Simulation summary

TlAt in Fm-3m by HSE06 -> energy of formation -0.62 eV/atom
HfV26 in Im-3m by r2SCAN -> largest atomic moment 1.18 μB, magnetisation 0.00 T, size of the spin polarisation at Fermi level 0.00 %, lead of parallel spins over the best other order -36 meV per magnetic atom
Tm$_{7}$P$_{3}$S$_{6}$ in P-31m, gap: HSE06, wavelength: 589, thickness: 500 by r2SCAN+rVV10 with independent particles and HSE06's gap, at 589 nm (remark: 4f levels left out) -> refractive index at 589 nm, if that lies below the direct gap 3.54, birefringence at 589 nm, if that lies below the direct gap 0.552
SnIn$_{2}$Rh$_{2}$ in P2$_{1}$/m by r2SCAN -> volume 19.2 Å³/atom
Ga16Al15Ge2As31 in R3m by r2SCANh -> volume 22.8 Å³/atom
Zr$_{2}$PdZn$_{11}$Ba$_{12}$S$_{28}$ in Fmm2 by r2SCAN -> electronic permittivity by r2SCAN 5.79
CsCl-type LuPd in Pm-3m by r2SCAN+rVV10 -> volume 19.6 Å³/atom; vs measured: volume 19.91 Å³/atom (diffraction)
Co$_{3}$VSi$_{4}$ in R3 by r2SCAN -> density 6.18 g/cm³, energy above competing phases 135 meV/atom, cohesive energy 5.05 eV/atom, states at Fermi level 0.17 per eV per atom